DFT results

Task: estimate the GW (G0W0@PBE) result for tetragonal PbTiO3 [P4mm].
Answer: calculated energy gap 3.48 eV

Q: What does revPBE give for orthorhombic ordered CoGe0.5Si0.5 [Pmn2_1] (keeping the Pt2GeSi lattice)?
A: The calculated energy gap is 0.00 eV.

When HfO2 (amorphous) is measured, the band gap is 5.7 eV (electron energy loss spectroscopy).
Q: What does GW (G0W0@PBE) give for fluorite hafnium oxide?
A: The calculated energy gap is 5.10 eV.

Q: What does LAK give for monoclinic ordered Hf0.25Ti0.75O2 [C2/m]?
A: The calculated energy gap is 2.46 eV.

Task: estimate the revPBE result for tetragonal CGeSi14 [P-42m] (remark: doubtful: the gap is so narrow that the bands may be crossed or inverted).
Answer: calculated energy gap 0.13 eV

Task: estimate the PBE+SOC result for orthorhombic Ag2CuSn [Pmn2_1].
Answer: calculated energy gap 0.00 eV

Q: What does DFT-PBEsol give for trigonal ordered Cd0.5Mg0.5Te [P3m1] (-0.8% isotropic strain within the (0001) plane)?
A: The calculated energy gap is 1.30 eV.

Task: estimate the DFT-PBEsol result for orthorhombic ordered SnS1.5Se0.5 [Ima2] (+2% isotropic strain within the (001) plane).
Answer: calculated energy gap 0.59 eV

Experimentally, unstrained In0.75Ga0.25As (alloy, F-43m) has a band gap of 0.57 eV (12 K, band-to-band photoluminescence peak).
Task: estimate the DFT-PBEsol result for luzonite-type In0.75Ga0.25As [P-43m] (+3% isotropic strain within the (001) plane).
Answer: calculated energy gap 0.00 eV

Task: estimate the HSE06@PBE result for Hf2ZrGe3N8 [P1] (on the lattice of Hf2ZrSi3N8).
Answer: calculated energy gap 3.55 eV

Task: estimate the DFT-PBEsol result for monoclinic titanium orthosilicate [P2] (uniaxially strained by -1.5% along [001]).
Answer: calculated energy gap 4.03 eV

Task: estimate the DFT-PBE result for trigonal ordered Cd0.25Hg0.25Zn0.5Se [P3m1] (+1% isotropic strain within the (11-20) plane).
Answer: calculated energy gap 0.00 eV

Q: What does DFT-r2SCAN give for SnSi3C2Ge2 [Pm] (-0.8% biaxial strain in the (010) plane)?
A: The calculated energy gap is 0.00 eV.

Task: estimate the optB88-vdW result for monoclinic NaLi2Sc3N3Cl3 [Cm] (+2.4% isotropic strain within the (010) plane).
Answer: calculated energy gap 3.45 eV

Q: What does PBE0 give for cubic ordered Hf0.75Ti0.25O2 [P-43m]?
A: The calculated energy gap is 5.79 eV.

Task: estimate the DFT-HSE06 result for monoclinic ScYSi2O7 [C2].
Answer: calculated energy gap 6.61 eV

In experiments on Bi0.5Na0.5TiO3 (rhombohedral perovskite, R3c) at ambient pressure, the band gap is 3.3 eV.
Task: estimate the GLLB-SC result for rhombohedral sodium bismuth titanate [R3] (under 4 GPa pressure).
Answer: calculated energy gap 4.19 eV

Q: What does DFT-PBE give for Na2Au2PbGe [Cm] (+3% biaxial strain in the (001) plane)?
A: The calculated energy gap is 0.00 eV.

Task: estimate the DFT-HSE06 result for In2GaAlAs4 [Pmm2].
Answer: calculated energy gap 0.83 eV

Measurements on InSb (ZnS type, F-43m) at ambient pressure find a band gap of 0.17 eV (298 K).
Task: estimate the PBEsol0 result for wurtzite indium antimonide (under 3 GPa pressure).
Answer: calculated energy gap 0.88 eV

Task: estimate the HSE06@PBE result for thortveitite-type yttrium disilicate (-2% isotropic strain within the (100) plane).
Answer: calculated energy gap 6.54 eV

In the lab, unstrained AlSb (F-43m) shows a band gap of 1.58 eV (indirect).
Q: What does GW (G0W0@PBEsol) give for wurtzite AlSb [P63mc] (+1% biaxial strain in the (11-20) plane, other dimensions held)?
A: The calculated energy gap is 1.44 eV.

Task: estimate the HSE06@PBE result for orthorhombic CsRbPdIBr5 [Imm2] (shear strain of +1.5% between the [010] and [100] directions).
Answer: calculated energy gap 1.06 eV

As measured, unstrained SnSe (orthorhombic Pnma layered) has a band gap of 0.94 eV (powder, 300 K, diffuse reflectance).
Q: What does GLLB-SC give for beta-tin selenide (uniaxially strained by -3% along [100]) (remark: doubtful)?
A: The calculated energy gap is 0.40 eV.

Task: estimate the PBE+SOC result for trigonal ordered CdSe0.5Te0.5 [P3m1] (remark: doubtful: the gap is so narrow that the bands may be crossed or inverted).
Answer: calculated energy gap 0.02 eV

Q: What does HSE06@PBE give for tetragonal MgTe3 [P-42_1m] (-1% isotropic strain within the (001) plane)?
A: The calculated energy gap is 0.92 eV.

Q: What does DFT-PBE give for tetragonal ordered Sr0.5Ca0.5HfO3 [I-42m]?
A: The calculated energy gap is 4.25 eV.

Task: estimate the DFT-r2SCAN result for monoclinic InCu7O4 [C2/m] (+1.5% isotropic strain within the (001) plane).
Answer: calculated energy gap 0.63 eV

Q: What does DFT-HSE06 give for BaSrZr2O6 [Imm2]?
A: The calculated energy gap is 5.09 eV.

Task: estimate the HSE06@PBE result for InGa5N6 [Cm] (on the lattice of InAl5N6).
Answer: calculated energy gap 2.98 eV

Q: What does HSE06@PBE give for rhombohedral ordered Na0.5Li0.5TaO3 [R3] (uniaxially strained by -1.5% along [11-20])?
A: The calculated energy gap is 5.18 eV.

Task: estimate the DFT-r2SCAN result for monoclinic LaScSi2O7 [C2] (+2.4% (010) biaxial strain, out-of-plane dimension fixed).
Answer: calculated energy gap 4.88 eV